DFT results

- W (space group Im-3m), +2% biaxial strain in the (001) plane, other dimensions held: GFN1-xTB (tight binding) energy relative to the unstrained cell 25.36 meV/atom, mean in-plane stress, positive in tension 10.95 GPa
- orthorhombic Ba2Y2Fe4O11 (space group #65): PBE+U formation energy -2.58 eV per atom
- tetragonal LaSr2NbO6 (space group #123): SevenNet-0 (machine-learned potential) volume 16.4 Å³ per atom
- rhombohedral GaAl6As5Sb2 (space group #160), +1.6% biaxial strain parallel to (0001), zero out-of-plane strain: PBEsol mean distance to the nearest neighbour 2.504 Å, shortest distance from Al to its first shell of neighbours 2.474 Å, longest distance from Al to its first shell of neighbours 2.673 Å
- pyrite-type PtP2 (space group #205): r2SCAN shear modulus (Hill average) 132.5 GPa, Young's modulus (Hill average) 323.4 GPa, elastic constant C11 438.5 GPa, elastic constant C12 70.25 GPa, elastic constant C44 106.0 GPa
- Na3TaNb2O9 (space group P-3m1), +2% biaxial strain in the (0001) plane: PBE strain normal to the (0001) plane -1.800 %
- orthorhombic CoNiSi2 (space group #26), +3% biaxial strain parallel to (010), zero out-of-plane strain: PBEsol density of states within about 0.2 eV of the Fermi level 0.386 states/eV per atom
- tetragonal TiNbN2 (space group #123), applied [110]–[001] shear of +4.5%: PBEsol density of states within about 0.2 eV of the Fermi level 0.460 states/eV per atom, mean Fermi velocity 7.653 10⁵ m/s, energy relative to the unstrained cell 8.936 meV/atom, shear stress 5.981 GPa
- CrGeTe3, 2D sheet, under an in-plane biaxial strain of -1.2%: PBE net magnetic moment 0.60 μB per atom
- trigonal Si8C7Ge (space group #156), at p = 2 GPa: r2SCAN density of states within about 0.4 eV of the Fermi level 0.095 states/eV per atom
- cubic perovskite BaFeO3: PBEsol volume 11.8 Å³ per atom [expt.: BaFeO3 (R3m): volume 13.08 Å³/atom (293 K, diffraction)]
- orthorhombic Cd2Hg3Se2Te3 (space group #44), -1.5% (001) biaxial strain: PBE volume 34.0 Å³ per atom
- tetragonal SiC3 (space group #115): HSE06@PBE calculated band gap 2.31 eV
- rhombohedral PbSnSSe (space group #160): PBEsol volume 33.5 Å³ per atom
- ScInAl2N4 (space group P2/m), +1.2% shear strain between [001] and [010]: PBEsol mean distance to the nearest neighbour 2.106 Å, shortest distance from In to its first shell of neighbours 2.246 Å, longest distance from In to its first shell of neighbours 2.275 Å
- orthorhombic Ta3Al5 (space group #47): PET-OMAD-S (machine-learned potential) shear modulus (Hill average) 85.77 GPa, Young's modulus (Hill average) 214.4 GPa, Poisson's ratio (Hill average) 0.250, longitudinal speed of sound in a polycrystal 5.404 km/s, transverse speed of sound in a polycrystal 3.119 km/s, elastic Debye temperature 409.5 K